DFT results

Ti3Pd5 (space group P4/mmm), Ni substituting for Ti (next to 9 Pd and 5 Ti), 1 in 12 by LDA → density of states within about 0.4 eV of the Fermi level 0.728 states/eV per atom
Pt$_4$Pd$_3$ (space group Immm) by MACE-MPA-0 (machine-learned potential) → energy of formation -0.03 eV/atom
ordered Bi$_2$S$_{0.5}$Te$_{2.5}$ (space group P1), substitutional Se on the Te site ($\mathrm{Se_{Te}}$) (site 5 of 5), 1 of 15 replaced by rVV10 → substitution energy -0.21 eV
CuFeSb, (100) film, about 8 Å thick, with Au for the outermost Cu by rVV10 → calculated band gap 0.00 eV
ordered Hf$_{0.75}$Zr$_{0.25}$C (space group Pm-3m), neutral C vacancy ($\mathrm{V_{C}}$) (next to 4 Hf and 2 Zr), vs. pure elements, 32 atoms/cell by mBEEF (remark: doubtful: it includes the strain energy of another functional's geometry) → defect formation energy 1.34 eV
LaAuCuGa$_2$ (110) surface (space group P4/nmm), 6.5 Å thick by r2SCAN+rVV10 → work function 3.89 eV
TiRuFeAl (space group F-43m), (110) surface, 4.2 Å film by PBEsol → surface energy 2.50 J/m2
LaZnPO (100) surface (space group P4/nmm), 12.0 Å thick by r2SCAN → ionization energy 3.95 eV
CaTl$_3$ (311) surface (space group Pm-3m), 8.6 Å thick by PBEsol → work function 3.30 eV
IrSn4 (space group Ccce), (010) surface, 17.2 Å film by r2SCAN+SOC (remark: doubtful: it includes the strain energy of another functional's geometry) → surface energy 0.66 J/m2
Cd2HgZnTe4 (space group Amm2), V substituting for Zn, 1 in 4 by r2SCAN+D3(BJ)-ATM → net spin moment of the cell 3 μB, largest spin moment on one atom 2.664 μB
Pd$_8$Zn$_2$Sb (110) surface (space group C2/m), 7.7 Å thick by r2SCAN+SOC → density of states within about 0.2 eV of the Fermi level 0.410 states/eV per atom
CuSbF$_6$ (space group R-3), neutral Sb-on-Cu antisite ($\mathrm{Sb_{Cu}}$), periodic cell with 32 atoms by r2SCAN (remark: doubtful) → spin polarisation near the Fermi level 11.90 %
CdGeN$_2$, (010)-oriented slab, ca. 14 Å thick, in the ordered crystal's own setting, outermost Cd sites occupied by Mg by vdW-DF3-opt2 → electron affinity 4.71 eV
ScUCo$_3$Ge (space group P6$_3$mc) by PBEsol → volume 13.8 Å³/atom
PtCuAl$_6$ (space group P4/mmm), substitutional In on the Al site ($\mathrm{In_{Al}}$) (site 1 of 3), 1 of 24 replaced by r2SCAN → substitution energy 0.76 eV
MgHfNi$_2$Bi$_2$ (space group Fdd2) by MN12-SX → calculated widest gap near the Fermi level 0.351 eV, calculated gap between filled and empty levels 0.351 eV
MgSO$_4$ (space group I4$_1$/amd) by LDA (remark: doubtful: it includes the strain energy of another functional's geometry) → energy of formation -2.30 eV/atom; vs measured: MgSO4 (orthorhombic): formation enthalpy -1284.9 kJ/mol (298 K)
ordered Zr$_{2.5}$Ti$_{0.5}$GaC (space group Amm2) by r2SCAN+D3(BJ)-ATM → energy of formation -0.79 eV/atom
RhPt$_2$Ga$_2$ (11-20) surface (space group P-3m1), 8.2 Å thick by PBEsol → surface energy 1.71 J/m2
BaTiO3 (space group Amm2), Na substituting for Ti, 1 in 8 by HSE06 (remark: doubtful: the run may have ended in a false, metastable or unconverged electronic or spin state) → calculated widest gap near the Fermi level 1.947 eV, calculated gap between filled and empty levels 0.000 eV, largest spin moment on one atom 0.694 μB; vs measured: undoped BaTiO3 (P4mm): band gap 3.05 eV (approximate value)
monoclinic Cu$_2$SiS$_3$ by HSE06 → calculated widest gap near the Fermi level 2.517 eV, calculated gap between filled and empty levels 2.517 eV; vs measured: band gap 2.56 eV (powder)
Sc$_8$C$_3$Se$_3$O (space group R-3m) by r2SCAN+SOC → density of states within about 0.4 eV of the Fermi level 0.360 states/eV per atom
SrMgPd (100) surface (space group Pnma), 11.3 Å thick by mBEEF → work function 3.71 eV
matlockite-type BaFBr, substitutional Cl on the Br site ($\mathrm{Cl_{Br}}$), 1 of 8 replaced by HSE06@PBE → calculated widest gap near the Fermi level 6.131 eV, calculated gap between filled and empty levels 6.131 eV; vs measured: undoped BaFBr (P4/nmm): optical gap 7.6 eV (excitation spectrum threshold)
Ta$_4$IrCo (space group P4/mcc), neutral Co vacancy ($\mathrm{V_{Co}}$), periodic cell with 24 atoms by r2SCAN → mean outward shift of the defect site's first shell of neighbours -0.026 Å, largest shift of a host atom 0.078 Å
VPt$_3$S$_2$Se$_6$, 2D sheet by r2SCAN → electron affinity 5.09 eV
Y2PdGe (space group P21/m), (110) surface, 10.0 Å film by LDA → density of states within about 0.2 eV of the Fermi level 0.878 states/eV per atom
La$_2$Ni$_4$AsPN$_2$ (space group Amm2) by PBEsol → calculated band gap 0.00 eV
Hf2AsP (space group R3m) by PET-OMAD-S (machine-learned potential) → bulk modulus 137 GPa
beta-H$_2$CoO$_2$, 2D sheet, thickness of 2 layers by LDA → density of states within about 0.2 eV of the Fermi level 0.867 states/eV per atom, spin polarisation near the Fermi level -99.99 %, largest spin moment on one atom 2.522 μB
Sr$_3$Sn$_2$O$_7$ (space group Cmcm), substitutional H on the O site ($\mathrm{H_{O}}$) (site 1 of 4), 1 of 28 replaced by r2SCAN → lattice constant a 20.50 Å, lattice constant b 5.831 Å, lattice constant c 5.761 Å, mean distance from the doped site to its 2 nearest neighbours 2.061 Å, change in volume per atom 1.082 %